Simulation summary

crystal	symmetry	system	experiment	method	remark	result
Si₂CGe	R3m	-	-	GGA-PBE	-	a 3.428 Å; theoretical density 3.806 g/cm3; mean nearest-neighbor separation 2.047 Å
Sr₃VMnO₈	R3m	-	-	LDA+U	-	directional harmonic mean hole mass ⟨1/m_h*⟩⁻¹ 3.182 mₑ; highest spin moment of any atom 1.884 μ_B
ordered YIn₀.₅Ga₀.₅O₃	P6̄m2	-	-	GGA-PBEsol	-	average volume per atom 13 Å3/atom
strontium digallide	P6/mmm	uniaxial ε_[11̄00] = -4.5%, ε_⊥ = 0	-	r²SCAN	-	D(E) averaged from about 0.2 eV below to about 0.2 eV above E_F 0.371 states/eV per atom; average Fermi velocity 6.286 10⁵ m/s; longitudinal stress in uniaxial tension (+) or compression (−) -6.778 GPa
Ti₃Se₄Te₂	P3̄m1	fixed Hf₃Se₄Te₂ cell	-	LAK	-	calculated electronic band gap 0.0 eV
ordered Ge₀.₇₅Si₀.₂₅	P4̄m2	-	-	HSEsol	-	calculated minimum vertical band gap 1.179 eV
MoNbN₂	P4/mmm	-	-	RPBE	-	average volume per atom 11 Å3/atom
MnFePd3Ni3	P-4m2	-	-	GGA-PBEsol	-	D(E) averaged from about 0.2 eV below to about 0.2 eV above E_F 0.684 states/eV per atom; near-E_F spin polarization -39.59 %; highest spin moment of any atom 3.676 μ_B
TiGe	Fm3̄m	-	TiGe (orthorhombic, Pmm2): density 5.86 g/cm³	DFT-LDA	-	theoretical density 6.130 g/cm3; mean nearest-neighbor separation 2.537 Å; a 5.073 Å; mean bond length between the Ti site and its 6 nearest neighbours 2.537 Å
α-B	R-3m	-0.75% uniaxial strain along [1-100]	-	r²SCAN	-	lowest zone-center optical phonon frequency (negative if imaginary) 487.9 cm-1
beta′-TaRu	-	-	volume 15.79 Å³/atom (diffraction)	PET-OMat-S (machine-learned potential)	-	average volume per atom 16 Å3/atom
Sn₅MgO₆	P4mm	+1.5% equibiaxial strain in (001)	-	SCAN	-	directional harmonic mean hole mass ⟨1/m_h*⟩⁻¹ 1.438 mₑ
GeBi2Se2Te2	-	sheet	-	WC	-	calculated minimum vertical band gap 0.688 eV
ordered Mg₀.₅Cd₀.₅Se₀.₂₅Te₀.₇₅	Fmm2	+1.6% equibiaxial strain in (001)	-	GGA-PBEsol	-	calculated electronic band gap 1.3 eV
Li2O	Pn-3m	-	-	DFT-LDA	-	conduction-band effective mass 0.56 mₑ
antiperovskite Fe₃GaN	-	ferromagnetic	-	r²SCAN	doubtful: the average over energy may be far from the value at the Fermi level itself, and can even change the other way	D(E) averaged from about 0.4 eV below to about 0.4 eV above E_F 0.597 states/eV per atom
C16 Zr₂Ni	-	-	volume 18.32 Å³/atom (diffraction)	GGA-PBE	-	average volume per atom 18 Å3/atom
CALYO	I4mm	-	-	GGA-PBE	-	calculated minimum vertical band gap 4.130 eV
monoclinic potassium hexabromostannate	-	-1.5% equibiaxial strain in (001)	-	r²SCAN	-	maximum first-shell Sn–neighbour separation r_max 2.630 Å; ε_zz (z normal to the (001) plane) 1.683 %
CdHgZn2S4	P3m1	-1.2% biaxial strain in the (0001) plane	-	PBEsol0	-	calculated electronic band gap 2.2 eV
ZnSnAsSb	R3m	-2% [11̄00] uniaxial strain	-	GGA-PBEsol	-	strain averaged over the two transverse directions 0.544 %
ordered Mg₀.₂Zn₀.₈O	R3̄m	-	-	GGA-PBEsol	-	conduction-band effective mass 0.22 mₑ
TaW₂N₃	P6̄m2	+1% equibiaxial strain in (0001)	-	GGA-PBE	-	average volume per atom 11 Å3/atom
willemite-II silicon nitride	-	-2.4% equibiaxial strain in (111)	-	PET-OMAD-S (machine-learned potential)	-	elastic strain energy 21.22 meV per atom; mean in-plane stress (negative in compression) -15.15 GPa
kyanite (Al2SiO5)	P-1	-	formation enthalpy -2594 kJ/mol, or -3.3607 eV/atom (kyanite, 298 K)	GGA-PBEsol	-	heat of formation -3.0 eV atom⁻¹
ordered AlAs₀.₁₂₅P₀.₁₂₅Sb₀.₇₅	Amm2	+3.6% shear deformation between [001] and [100]	-	r²SCAN	doubtful	directional harmonic mean hole mass ⟨1/m_h*⟩⁻¹ 0.340 mₑ
AlBNP	P3m1	-	-	PBE+D3(BJ)	-	theoretical density 2.574 g/cm3; mean nearest-neighbor separation 1.891 Å; a 3.048 Å; cell length c 13.27 Å; average distance from the Al site to the atoms in its nearest-neighbour shell 2.080 Å
cubic strontium zirconate	Pm3̄m	-	SrZrO3 (Pnma): bulk modulus 157 GPa (powder, quoted from McKnight et al. and Knight and Bull)	PET-MAD-S 1.6+D3(BJ) (machine-learned potential)	-	bulk modulus K 162 GPa
ordered MgS₀.₅Se₀.₅	P4̄m2	+1% equibiaxial strain in (001)	-	MACE-MPA-0+D3(BJ) (machine-learned potential)	-	elastic strain energy 0.706 meV per atom; mean in-plane stress (negative in compression) 0.456 GPa
GeSe	-	sheet	-	GGA-PBEsol	-	calculated minimum vertical band gap 0.891 eV
Mn₂PtNi₅	P4/mmm	-	-	rSCAN	doubtful: it includes the strain energy of another functional's geometry	heat of formation -0.3 eV atom⁻¹
Hg₂CdTe₃	P3m1	-	-	MACE-MPA-0 (machine-learned potential)	-	bulk modulus K 36 GPa